First-principles data

CdZn3Te4 (P3m1, #156) was studied in HSE06@PBE, where its theoretical energy band gap equals 1.53 eV.
Within DFT (PBEsol), BaMn2Bi2 (I4/mmm) (+1.2% biaxial strain in the (100) plane) is found to have an average volume per atom of 27.7 Å³/atom.
WB4 (Immm) was studied in DFT (PBE), where its DOS within ~0.2 eV of EF equals 0.085 states/eV per atom.
Within DFT (PBE), Zr4TiN5 (C2/m, #12) is found to have a shortest Ti–neighbor distance in the first coordination shell of 2.220 angstrom and a maximum first-shell Ti–neighbour separation r_max of 2.222 angstrom.
MgGeN2 (magnesium germanium nitride) (R-3m, #166) was studied in PBE+D2, where its me* equals 0.39 mₑ.
Within rigid-ion Morse (force field), MgZnO2 (C2/m, #12) is found to have an average volume per atom of 9.3 Å³/atom.
Within PET-OMat-S (machine-learned potential), VTa2MoSi8 (P4/mmm) is found to have an incompressibility of 180 GPa.
RbAu3Se2 (P-3m1) (+0.75% uniaxial strain along [0001]) was studied in DFT (PBE), where its strain energy Es equals 0.014 meV per atom and its stress along the uniaxial loading direction (positive for tension) equals 0.039 GPa.
Within DFT (PBE), GaAl3PSbAs2 (Amm2, #38) (+3.6% (001) biaxial strain) is found to have an average volume per atom of 25.2 Å³/atom.
Ru3CoAl6 (P3m1, #156) (+1% strain applied along the [1-100] axis) was studied in SevenNet-l3i5 (machine-learned potential), where its average volume per atom equals 15.2 Å³/atom.
Within DFT (PBE), cesium silver indium chloride double perovskite (at 2 GPa) (remark: without LO-TO splitting) is found to have a highest Γ-point phonon frequency of 282 1/cm. In experiments on Cs2AgInCl6 (Fm-3m) at ambient pressure, the highest zone-centre phonon is 298 cm⁻¹ (powder, Raman spectroscopy).
Within DFT (PBE), alpha-PbO2-type titanium dioxide (-3% strain applied along the [010] axis) is found to have an a-axis length of 4.639 angstrom, a b-axis lattice constant of 5.408 angstrom, a lattice constant c of 4.958 angstrom, a crystallographic density Dx of 4.265 g/cc, a mean nearest-neighbour distance of 1.883 angstrom and a shortest Ti–neighbor distance in the first coordination shell of 1.883 angstrom. In the lab, TiO2 (Pbcn) shows a = 4.531, b = 5.501, c = 4.906 Å (powder, on the paper's own axes). In the lab, unstrained TiO2 (TiO2 II (α-PbO2 type), Pbcn) shows a density of 4.329 g/cm³.